Formula & Symmetry & Case & Method & Remark & Result & experiment \\
\hline
monoclinic SnPbSi$_6$C$_4$Ge$_4$ & Pm & - & PET-MAD-S 1.6 (machine-learned potential) & - & shear modulus (VRH average) 55.26 GPa; Young's modulus (Voigt–Reuss–Hill average) 140.4 GPa; highest Γ-point phonon frequency of the simulation cell 800.4 cm⁻¹; ν (Hill average) 0.270; isotropic aggregate V$_P$ 5.832 km/s; polycrystalline transverse sound velocity 3.274 km/s & - \\
layered lithium cobalt oxide & R-3m, rhombohedral & - & PBEsol & doubtful: it includes the strain energy of another functional's geometry & E$_f$ -1.52 eV/atom & formation enthalpy = -678.1 kJ/mol (powder, 298 K, high-temperature oxide melt drop solution calorimetry) \\
trigonal WMoSTe$_3$ & P3m1 & neutral Te-site vacancy (site 3 of 3), supercell size: 24 atoms & rev-vdW-DF2 & doubtful & M$_{tot}$ per cell 0.296 Bohr magnetons; highest spin magnetic moment among all atomic sites 0.101 Bohr magnetons & - \\
orthorhombic LiCu$_2$F$_5$ & Cmcm & (001) face, t$_{film}$ = 9.7 Å & PBEsol & - & mean nearest-neighbour distance 1.880 Å; distance between the top and bottom atomic planes of the slab 8.021 Å; min. internuclear distance 1.796 Å & - \\